Simulation summary

Formula & Space group & System & Theory & Remark & Result & experiment \\
\hline
Ge2Ga2Te5 & P-3m1 & -1.2% biaxial strain in the (0001) plane & DFT (LDA) & doubtful: the k-mesh, or the interpolation on it, may be too coarse & electronic DOS in a window of about ±0.2 eV centered on the Fermi energy 0.375 states/eV per atom & - \\
sinoite (Si2N2O) & - & +2.4% biaxial strain parallel to (010) & DFT-PBEsol & - & static dielectric constant κ 6.3 & Si2N2O (Cmc21): static permittivity = 6.1 (ceramic, sintered with lithium oxide additive) \\
ZrMo3Te8 & Pm, #6 & at p = 0.5 GPa & rVV10 & - & longest center-to-vertex distance in the Mo coordination polyhedron 3.096 Å; relative volume variation -1.260 % & - \\
MgIn2HfO6 & P-3m1, #164 & - & MACE-MPA-0 (machine-learned potential) & without LO-TO splitting & highest phonon wavenumber at q = 0 (without LO–TO splitting) 582 cm⁻¹ & - \\
Na2ZrWS4 & P-6m2, #187 & - & PET-OMAD-S (machine-learned potential) & - & isotropic shear modulus μ (Hill approximation) 35.96 GPa; E_Hill 91.70 GPa; elastic stiffness c11 129.8 GPa; elastic stiffness c12 54.92 GPa; elastic stiffness c13 36.74 GPa; elastic stiffness c33 102.8 GPa & - \\
hexagonal Ni2In & - & at p = 2 GPa & DFT-PBE & - & V/N 13.9 Å3/atom & Ni2In (P63/mmc) at ambient pressure: volume = 12.97 Å³/atom (diffraction) \\
Pt3Cd3Sn2 & Pm, #6 & -2% biaxial strain parallel to (001) & DFT-PBEsol & - & theoretical band gap 0.00 eV & - \\
Li17Ni3Sn6 & P31m & - & DFT-PBE & - & magnetic moment 0.00 μB per atom & - \\